[PBEsol] zirconium tin telluride ZrSnTe (#129), (100) face, slab thickness = 10.3 Å (remark: doubtful: it includes the strain energy of another functional's geometry): surface energy = 1.0 J/m²
[PBEsol] CdZn₄S₄Se (112̄0) (#160), slab thickness = 7.9 Å (remark: doubtful: it includes the strain energy of another functional's geometry): surface energy = 0.4 J/m²
[PBE] magnesium metagermanate (#12): shortest distance between two atoms = 1.789 Å
[PBE] Zn2Hg2S3Se (Pmm2): elastic Debye temperature = 217.2 K
[PBEsol] rock-salt ScN (Fm-3m): lattice constant a = 4.472 Å [measured: a = 4.505 Å (NaCl type)]
[PBEsol] gallium bismide (100) (#129), slab thickness = 11.7 Å: work function = 4.0 eV
[PBE+D3(BJ)] NbWSe4 (Cm), sheet, 1 layer: work function = 5.3 eV
[r2SCAN+D4] In₄Sb₃As (#215) (remark: doubtful): highest zone-centre vibration of the computed cell = 189.8 cm⁻¹
[MS2] Ge3C (P3m1), neutral Ge vacancy (site 6 of 6), 32-atom cell (remark: doubtful: a label or description may not fit the structure that was computed): density of states within about 0.4 eV of the Fermi level = 0.169 states/eV per atom
[PBE+D3(BJ)] ZrPtS₂Se₂ (#164): lattice constant a = 3.660 Å, lattice constant c = 21.72 Å
[PBEsol] bismuth selenide chloride (001) (#62), slab thickness = 11.2 Å: calculated band gap = 1.6 eV
[r2SCAN] alpha-Sr₂VO₄ (#139) (remark: doubtful: it includes the strain energy of another functional's geometry): formation energy = -3.0 eV per atom
[PBE] rock-salt yttrium monobismuthide: bulk modulus = 54 GPa
[PBEsol+D3(BJ)] CuPt-ordered In₂AsSb (112̄0), slab thickness = 8.9 Å (remark: doubtful: it includes the strain energy of another functional's geometry): surface energy = 0.7 J/m²
[r2SCAN] AlWMo (I4mm), (100) surface, 6.5 Å film: surface energy = 3.0 J/m²
[PBE] scandium aluminum nitride ScAlN₂ (#187) (remark: doubtful: it includes the strain energy of another functional's geometry): formation energy = -1.4 eV per atom
[PBE] BaSc₂B₂O₇ (#155): shear modulus (Hill average) = 16.73 GPa, Young's modulus (Hill average) = 46.42 GPa, elastic constant C11 = 108.9 GPa, elastic constant C12 = 48.64 GPa, elastic constant C13 = 52.49 GPa, elastic constant C33 = 94.80 GPa
[PET-MAD-S 1.6 (machine-learned potential)] tin lead selenide SnPb₃Se₄ (#221): shear modulus (Hill average) = 22.76 GPa, Young's modulus (Hill average) = 58.94 GPa, energy of mixing from PbSe and SnSe in the Fm-3m structure = 3.495 meV/atom, Poisson's ratio (Hill average) = 0.295, longitudinal speed of sound in a polycrystal = 3.221 km/s, transverse speed of sound in a polycrystal = 1.738 km/s
[PBE+D3(BJ)] Pt4SeS7 (P3m1), sheet, 1 layer: mean distance to the nearest neighbour = 2.398 Å, height between the outermost atoms = 2.682 Å, lattice constant a = 7.111 Å
[PET-OMAD-S (machine-learned potential)] HfZrN2 (C2/m), (010) surface, 4.8 Å film: surface energy = 2.9 J/m²
[MACE-MPA-0 (machine-learned potential)] Hf4TiSnSi2O16 (P-4m2): volume = 12 Å³ per atom
[BLYP] antifluorite potassium chloroplatinate (110), slab thickness = 3.4 Å (remark: doubtful: it includes the strain energy of another functional's geometry): surface energy = 0.1 J/m²
[HSE03] wurtzite aluminium arsenide (101̄0) (#186), slab thickness = 7.0 Å: ionization potential = 5.7 eV [measured: AlAs (F-43m): ionisation energy 6 eV]
[PBE] MoSeS, sheet (remark: doubtful: the cell and its end members may not have kept one structure): energy of mixing from MoS2 and MoSe2 as such sheets = -1.184 meV/atom
[PBE0@PBE] CuPt-ordered Ga₂PAs (112̄0) (#160), slab thickness = 3.9 Å: electron affinity = 3.1 eV
[rSCAN] cadmium indium selenide (#111), Ga replacing Cd (Ga_Cd), substitution level 1/4 (remark: doubtful: it includes the strain energy of another functional's geometry): substitution energy = 0.9 eV
[TPSS] AlSb (F-43m), (110) surface, 10.9 Å film: ionization potential = 4.9 eV [measured: ionisation energy 5.15 eV (single crystal, (110) face, photoelectric threshold)]
[HSE06+D3(BJ)] 2H-GaCuO2 (P63/mmc): calculated smallest direct gap = 3.534 eV [measured: GaCuO2 (Pna21): band gap 1.47 eV (powder, diffuse reflectance absorption edge)]
[PBE+D3(BJ)] InGaS2 (R3m), neutral In vacancy, 28-atom cell (remark: doubtful): net spin moment of the cell = 0.259 μB, largest spin moment on one atom = 0.070 μB
[PET-MAD-S 1.6 (machine-learned potential)] LiAgCl2 (R-3m), (11-20) surface, 3.7 Å film: surface energy = 0.2 J/m²
[PBEsol] GeSi2C2Sn (Imm2): lattice constant a = 3.110 Å, lattice constant b = 11.40 Å, lattice constant c = 4.981 Å, density = 5.106 g/cm³, mean distance to the nearest neighbour = 2.043 Å, shortest distance between two atoms = 1.858 Å
[PBEsol] beta-TaNO (#14), neutral O interstitial (Oᵢ), 24-atom cell, chemical potentials of the pure elements (remark: doubtful: it includes the strain energy of another functional's geometry): formation energy = 1.4 eV